Computed values

PET-OMAD-S (machine-learned potential) predicts that orthorhombic Ca2InN (Cmcm, no. 63) has a mean atomic volume of 21.4 Å3/atom. Experiment gives it a volume of 22.16 Å³/atom (diffraction).

MACE-MPA-0 (machine-learned potential) predicts that monoclinic NaLi2N3C3O3 (Cm, no. 8) has a shear modulus (VRH average) of 6.62 GPa, a Hill Young's modulus EH of 18.32 GPa, a max. Γ phonon freq. (computed cell) of 2250 cm⁻¹, a mixing enthalpy with respect to R3m NaNCO and R3m LiNCO of -1.037 meV per atom, a Poisson's ratio from the Hill-averaged bulk and shear moduli of 0.383 and a longitudinal wave speed cL in a polycrystal of 4.518 km s⁻¹.

PBE0 predicts that Pb on the Cu site in rhombohedral CuHFCl (R3m, no. 160) (ε_biaxial = -1%, strain plane (0001) in the ordered-cell basis, doping level 1/8) has a computed E_gap (HOMO-LUMO) of 1.530 eV and a max. atomic spin moment ms of 0.168 μB.

PET-OMat-S (machine-learned potential) gives tetragonal Ge3Si (P-4m2, no. 115) a formation energy of 0.02 eV per atom.

LDA gives the (10-10) face of NiAs-type SnCu (film thickness 3.6 Å) an average DOS within approximately ±0.2 eV of the Fermi level of 0.519 states/eV per atom.

HSE gives a sheet of TiVP2Te6 (C2) (1 layer) (remark: doubtful: this k-mesh is coarse for a metal) a WF of 4.51 eV.

LDA gives a sheet of WTe2 (Pmn21) (1 layer) a WF of 4.64 eV. When WTe2 (Pmn21) is measured, the work function is 4.9 eV ((001) face, laser ARPES).

LDA gives a neutral Si monovacancy (next to 4 C) in trigonal GeSi3C3Sn (P3m1, no. 156) (32-atom host supercell) an average DOS within approximately ±0.4 eV of the Fermi level of 0.165 states/eV per atom.

optB88-vdW predicts that a neutral S monovacancy (site 4 of 4) in hexagonal NbMo3S8 (P-6m2, no. 187) (vs. pure elements, 36 atoms/cell) (remark: doubtful: it includes the strain energy of another functional's geometry) has a formation energy of 2.59 eV.

MACE-MPA-0 (machine-learned potential) gives trigonal Sn2GeSeTe2 (P3m1, no. 156) a formation energy of -0.27 eV per atom.

GGA-PBEsol predicts that the (0001) face of MgGeO3 ilmenite (film thickness 13.9 Å) has an EA of 2.22 eV.

GGA-PBEsol gives bixbyite Gd2O3 a max. atomic spin moment ms of 6.786 μB.

GGA-PBEsol predicts that a neutral O monovacancy (3-fold site) in α-V2O5 (28-atom host supercell) (remark: doubtful: the moment doesn't fit the electron count, so bands are partly filled on this k-mesh) has a total spin magnetic moment of the cell of 1.875 μB and a max. atomic spin moment ms of 0.345 μB.

GGA-PBE gives C on the N site (site 2 of 8) in monoclinic Si5GeN8 (Pm, no. 6) (1 out of 16) a computed width of the largest electronic gap close to EF of 2.126 eV and a computed E_gap (HOMO-LUMO) of 0.467 eV.

r²SCAN predicts that monoclinic Si2SeS3 (C2, no. 5) (remark: doubtful: it includes the strain energy of another functional's geometry) has a formation energy of -0.68 eV per atom.

LDA predicts that an atomically thin sheet of SrCaCd2Br8 has an EA of 4.57 eV.

GGA-PBEsol gives a neutral Al monovacancy (site 1 of 2) in rhombohedral Ga3Al2As5 (R3m, no. 160) (40-atom host supercell) an avg. 1NN radial relaxation around the defect (+ outward, − inward) of -0.224 angstrom and a maximum displacement of a host atom from its unrelaxed position of 0.340 angstrom.

GGA-PBE gives O on the N site (site 3 of 3) in orthorhombic Zr6CN5 (Cmmm, no. 65) (20% O substitution) an average DOS within approximately ±0.4 eV of the Fermi level of 0.348 states/eV per atom.

GGA-PBE gives the (100) surface of YAlGe (Cmcm) (6.1 Å film) an average distance from each atom to its closest neighbor of 2.782 angstrom, a geometric slab thickness excluding atomic radii of 4.160 angstrom and a shortest interatomic contact of 2.690 angstrom.

GGA-PBE gives the (11-20) face of trigonal Al2GaP2As (P3m1, no. 156) (film thickness 3.9 Å) an EA of 3.71 eV.

GGA-PBEsol gives a neutral C interstitial in CsCl-type IrGa (Pm-3m, no. 221) (in the iridium-rich limit, using a cell of 32 atoms) (remark: doubtful) a formation energy of 4.51 eV.

HSEsol predicts that a sheet of MoTe2 has an EA of 3.58 eV.

GGA-PBEsol gives bcc Fe a net magnetic moment μ of 2.18 μB per atom. Experimentally, it has a saturation moment per atom of 2.22 μB (magnetization).

GGA-PBE gives a neutral Al monovacancy (site 3 of 4) in trigonal InGaAl4N6 (P3m1, no. 156) (36-atom host supercell) an avg. 1NN radial relaxation around the defect (+ outward, − inward) of 0.298 angstrom and a maximum displacement of a host atom from its unrelaxed position of 0.316 angstrom.